First-principles data

Q: What does HSE06 give for AuCl (Ibam, No. 72)?
A: The calculated min. direct gap is 3.50 eV.

Task: estimate the r2SCAN result for SrCaZn₄N₄ (P3̄m1, No. 164).
Answer: calculated VBM–CBM gap 1.03 eV

Q: What does r2SCAN+rVV10 give for Ba₂SrSnSe₄ (P2/m, No. 10)?
A: The density is 5.11 g cm⁻³, the energy above the lowest-energy combination of other phases is 61 meV per atom and the energy of cohesion is 4.45 eV per atom.

Task: estimate the r2SCAN result for HfNiBe₂ (Cmcm, No. 63).
Answer: density 8.79 g cm⁻³, energy above the lowest-energy combination of other phases 90 meV per atom, energy of cohesion 4.96 eV per atom and DOS at the Fermi level 0.60 per eV per atom

Q: What does r2SCAN give for B11 TiAu (P4/nmm)?
A: The volume is 16.8 Å³/atom.
In experiments on TiAu (Pm-3m), the volume is 17.23 Å³/atom (diffraction).

Q: What does r2SCAN give for Li7Au2As3 (P-3m1) (no spin)?
A: The density is 5.82 g cm⁻³, the energy of cohesion is 2.82 eV per atom and the DOS at the Fermi level is 0.021 per eV per atom.

Task: estimate the r2SCAN+rVV10 result for KB₃O₅ (C2/c, No. 15).
Answer: calculated min. direct gap 5.38 eV

Task: estimate the r2SCAN result for PbCdOCl₂ (Pnma, No. 62).
Answer: heat of formation -1.28 eV per atom